Calculated properties

[GGA-PBEsol] orthorhombic W2Ru2Cu3Ni (space group Fmmm, #69): atomic volume = 12.8 Å3/atom
[GGA-PBEsol] tetragonal Mn2Fe3Ni3 (space group P4mm, #99) (remark: doubtful: the cells may be in different spin or electronic states, so their differences needn't come from the stated change): atomic volume = 10.6 Å3/atom
[r²SCAN+D3(BJ)] rhombohedral Po2Bi2S (space group R-3m, #166): atomic volume = 32.9 Å3/atom
[GGA-PBEsol] monoclinic Li4S3OH4 (space group Pm, #6): atomic volume = 13.0 Å3/atom
[MACE-MPA-0 (machine-learned potential)] Cu3AsS2Se2 (space group Fmm2): atomic volume = 20.3 Å3/atom
[PET-MAD-S 1.6 (machine-learned potential)] monoclinic ScPdIn2 (space group C2/m, #12): atomic volume = 20.2 Å3/atom
[r²SCAN] fcc Ru: atomic volume = 13.6 Å3/atom; vs observed: Ru (P63/mmc): volume = 13.55 Å³/atom (diffraction)
[r²SCAN] rhombohedral Ir3Al4 (space group R-3m, #166): atomic volume = 14.8 Å3/atom